Calculated properties

At the HSE level, K2 Pd1 Se2 in C2/m shows a calculated largest gap near E_F of 1.649 eV and a calculated energy gap between occupied and unoccupied states of 1.649 eV.

According to TPSSh, Mn substituting for Tc in LiCa2TcH6 in Fm-3m (1 in 4) has a calculated largest gap near E_F of 2.697 eV and a calculated energy gap between occupied and unoccupied states of 2.697 eV.

Experimentally, undoped Hf3N4 (cubic (c-Hf3N4), I-43d) has a band gap of 1.8 eV. At the optB88-vdW level, a neutral nitrogen vacancy in cubic trihafnium tetranitride (cell size N_atoms = 28) shows a calculated largest gap near E_F of 0.698 eV and a calculated energy gap between occupied and unoccupied states of 0.000 eV.

At the GAM level, Ge1 Si10 Sn1 in P3m1 shows a calculated largest gap near E_F of 0.237 eV and a calculated energy gap between occupied and unoccupied states of 0.237 eV.

According to HSE12s, Ga15 N16 Se1 in R3m has a calculated largest gap near E_F of 1.420 eV, a calculated energy gap between occupied and unoccupied states of 1.420 eV and a maximum spin magnetic moment on a single atom of 0.486 Bohr magnetons.

According to DD-r2SCANH, gallium on the cadmium site in Cd1 Cu2 S2 Se2 Si1 in C2 (1 out of 4) has a calculated largest gap near E_F of 0.281 eV and a calculated energy gap between occupied and unoccupied states of 0.000 eV.

According to r²SCAN, Cd1 Pb5 S6 in P-3m1 has a calculated largest gap near E_F of 0.790 eV and a calculated energy gap between occupied and unoccupied states of 0.790 eV.

When undoped Ga2O3 (α, corundum, R-3c) is measured, the band gap is 5.1 eV. According to DD-PBE0, nickel on the gallium site in alpha-gallium sesquioxide in R-3c (1 out of 28) (remark: doubtful: the run may have ended in a false, metastable or unconverged electronic or spin state) has a calculated largest gap near E_F of 3.434 eV, a calculated energy gap between occupied and unoccupied states of 0.000 eV, a total magnetic moment per cell of 1 Bohr magnetons and a maximum spin magnetic moment on a single atom of 1.272 Bohr magnetons.

At the HISS level, lead on the tin site (next to 4 Ge) in Ge9 Si1 Sn2 in Cm (1 out of 4) shows a calculated largest gap near E_F of 0.204 eV and a calculated energy gap between occupied and unoccupied states of 0.204 eV.

According to DD-r2SCANH, CdZnO2 in Cmmm has a calculated largest gap near E_F of 1.918 eV and a calculated energy gap between occupied and unoccupied states of 1.918 eV.

According to r2SCANh, a neutral O interstitial in MgCdSSe in Cm (36-atom cell) has a calculated largest gap near E_F of 2.754 eV and a calculated energy gap between occupied and unoccupied states of 2.754 eV.

As measured, GaSe (P63mc) has a band gap of 2.3 eV (film, 3 layers, 77 K, scanning tunnelling spectroscopy). According to r2SCAN+rVV10, lead on the gallium site (site 2 of 4) in delta-gallium monoselenide in P63mc (1 out of 24) (remark: doubtful) has a calculated largest gap near E_F of 0.445 eV.

At the GGA-PBEsol level, Br substituting for Te (4-fold site) in CsLaCdTe3 in Cmcm (1 in 18) shows a calculated largest gap near E_F of 1.644 eV and a calculated energy gap between occupied and unoccupied states of 0.000 eV.

At the HSE level, Bi1 K4 O12 Ta3 in Im-3m shows a calculated largest gap near E_F of 2.301 eV and a calculated energy gap between occupied and unoccupied states of 2.301 eV.

According to HSE06+D3(BJ), a neutral selenium-on-tungsten antisite defect (next to 2 S and 4 Se) in Mo3 S4 Se6 W2 in Cm (cell size N_atoms = 30) has a calculated largest gap near E_F of 0.503 eV and a calculated energy gap between occupied and unoccupied states of 0.448 eV.

Experimentally, Ba1 F4 H2 O2 Te1 (Pmn21) has an optical gap of 5.9 eV. According to DFT-LDA, Ba1 F4 H2 O2 Te1 in Pmn21 has a calculated largest gap near E_F of 4.728 eV and a calculated energy gap between occupied and unoccupied states of 4.728 eV.